{"formula": "ferroelectric LiNbO3", "case": "under 3 GPa", "xc": "SevenNet-0+D3(BJ) (machine-learned potential)", "remark": "without LO-TO splitting", "maximum zone-center phonon frequency (no LO-TO splitting) [cm⁻¹]": 858, "experiment": "LiNbO3 (R-3) at ambient pressure: highest zone-centre phonon 738 cm⁻¹ (powder, Raman scattering)"}
{"formula": "Ga2LuAlO6", "sg": "R3", "case": "-1% uniaxial strain along [0001]", "xc": "GGA-PBE", "electron effective mass m* [mₑ]": 0.31}
{"formula": "ordered GaP0.25As0.75", "sg": "Pc, monoclinic", "xc": "r²SCAN", "electron effective mass m* [mₑ]": 0.08, "experiment": "GaP0.25As0.75 (alloy, F-43m): electron mass 0.15 m_e (5.7e+18 carriers per cm³, 300 K, n-type, reflectivity and Faraday rotation)"}
{"formula": "Bi2S2Te", "sg": "I41md, tetragonal", "xc": "GGA-PBE", "volume [Å3/atom]": 36}
{"formula": "Ti3Mo5N8", "sg": "Pmm2", "case": "+3% uniaxial strain along [001], other dimensions held", "xc": "r²SCAN", "density of states within about 0.4 eV of the Fermi energy [states/eV per atom]": 0.327, "E_strain [meV atom⁻¹]": 14.86, "applied uniaxial stress (σ > 0 for tension) [GPa]": 15.88}
{"formula": "Ta2VAl9", "sg": "Fmmm, orthorhombic", "xc": "r²SCAN", "remark": "doubtful: it includes the strain energy of another functional's geometry", "ΔH_f [eV atom⁻¹]": -0.4}
{"formula": "ordered Ge0.5Si0.5O2", "sg": "Cmmm, orthorhombic", "case": "ε_[100] = -1.2%, uniaxial", "xc": "GGA-PBE", "volume [Å3/atom]": 9}
{"formula": "Ca2GeO4", "sg": "P63mc, hexagonal", "xc": "HSE03", "calculated band gap [eV]": 4.2}
{"formula": "BaSrTi2O6", "sg": "Fm-3m", "case": "+1.5% biaxial strain in the (110) plane, other dimensions held", "xc": "GGA-PBE", "calculated minimum direct energy gap [eV]": 1.649, "experiment": "BaSrTi2O6 (alloy, Pm-3m): smallest direct gap 3.96 eV (film, optical transmittance)"}
{"formula": "BeSiP2", "sg": "P-6m2", "xc": "rev-vdW-DF2", "volume [Å3/atom]": 16}
{"formula": "AgZrS2", "sg": "R3m, rhombohedral", "xc": "GGA-PBE", "unit-cell edge length a [Å]": 3.627, "c lattice constant [Å]": 20.67, "ρ [g/cm^3]": 5.567, "average nearest-neighbor distance ⟨d_NN⟩ [Å]": 2.643}
{"formula": "cubic perovskite CsHgF3", "case": "+2.4% biaxial (001) strain at constant perpendicular cell length", "xc": "GGA-PBEsol", "frequency of the lowest Γ-point optical mode (negative values denote imaginary frequencies) [cm⁻¹]": 47.05, "orientationally averaged electronic relative permittivity ε_r,∞": 3.307}